DFT results

r²SCAN run on ScTe (P63/mmc), -1.5% uniaxial strain along [11-20] finished: cell parameter along the c axis = 13.85 angstrom, theoretical density = 5.649 g cm⁻³, mean distance to the closest neighbouring atom = 2.916 angstrom, distance from scandium to the closest atom in its first coordination shell = 2.896 angstrom, maximum first-shell Sc–neighbour separation r_max = 2.990 angstrom, mean lateral strain ε_lat = 0.496 % [experiment: unstrained ScTe (P63/mmc): a = 4.097, c = 13.602 Å (293 K, diffraction); unstrained ScTe (hexagonal, P63/mmc): density = 5.65 g/cm³ (298 K)]